Simulation summary

SevenNet-l3i5 (machine-learned potential) run on Na2Te [Pnma] finished: volume = 30.1 Å³/atom; vs measured: Na2Te (Fm-3m): volume 32.60 Å³/atom (diffraction)
WC run on GeSn₃O₈ [Immm, no. 71] (remark: doubtful: the gap is so narrow that the bands may be inverted) finished: mean electron mass = 0.14 m_e
MACE-MPA-0 (machine-learned potential) run on Pt₇Ni [P2/m, no. 10] finished: energy of formation = -0.03 eV/atom
PBE+U run on Mg2CrAs2O9 [Iba2] finished: net moment = 0.14 μB/atom
r2SCAN+rVV10 run on TaMoPt₂Se₈ [P6̄m2, no. 187], +1.6% axial strain along [11̄00] at fixed cross-section finished: mean distance to the nearest neighbour = 2.553 Å, shortest distance from Se to its first shell of neighbours = 2.503 Å, longest distance from Se to its first shell of neighbours = 2.608 Å
DFT-PBEsol run on BaSrTi₂O₆ (BST50) [P4/mmm, no. 123], -2.4% axial strain in the [110] direction finished: mean transverse strain = 0.597 %
r2SCAN+rVV10 run on Al₅BN₆ [P3m1, no. 156], at p = 7.5 GPa finished: hole mass (harmonic mean over directions) = 0.846 m_e
SCAN run on NaTiSi₂O₆ [C2/c, no. 15], +1.5% axial strain in the [100] direction finished: largest spin moment on one atom = 0.857 μB